Calculated properties

In₃Al₅Sb₈ in Cm, monoclinic, +2% (010) biaxial strain
functional: PBEsol
average volume per atom: 31.9 Å^3/atom

Fe₂CoNi in Pmmm, orthorhombic, -1% (001) biaxial strain
functional: LDA
average volume per atom: 9.9 Å^3/atom

SiGe in Imm2
functional: optB88-vdW
average volume per atom: 22.1 Å^3/atom

Al2B2N3As in P3m1
functional: PBE+D3(BJ)
average volume per atom: 13.2 Å^3/atom

SnSi₅C₆ in Cm, monoclinic
functional: GFN1-xTB (tight binding)
average volume per atom: 11.5 Å^3/atom

wurtzite CdTe
functional: PW91
average volume per atom: 36.0 Å^3/atom
measured: CdTe (F-43m): volume = 34.01 Å³/atom (diffraction)

ZrRuGe₂Si₂ in C2, monoclinic
functional: r²SCAN+rVV10
average volume per atom: 15.2 Å^3/atom

TiVC₂ in P4/mmm, tetragonal
functional: PBEsol
average volume per atom: 9.3 Å^3/atom